InGa2P3 (I-4m2), +4.5% shear strain between [100] and [001]; DFT-PBEsol; hole effective mass mh* harmonically averaged over directions: 0.197 m₀; E_strain: 7.719 meV atom⁻¹; shearing stress: 2.522 GPa
Ba₃In₂O₆ (I4/mmm, tetragonal), under biaxial strain of -2.4% in the (100) plane, other dimensions fixed; PBEsol0; calculated band gap: 3.03 eV [expt.: unstrained Ba3In2O6 (tetragonal, I4/mmm): band gap 2.8 eV (powder)]